PBE+D4 run on Al₄As₂PSb in Pmm2 finished: effective mass of electrons = 0.27 m₀
DFT-LDA run on aluminum nitride (AlN), +2% uniaxial strain parallel to [11-20] (remark: without LO-TO splitting) finished: highest-frequency Γ mode without LO–TO splitting = 727 cm-1 [measured: AlN (F-43m): highest zone-centre phonon 646 cm⁻¹ (film, infrared spectroscopic ellipsometry)]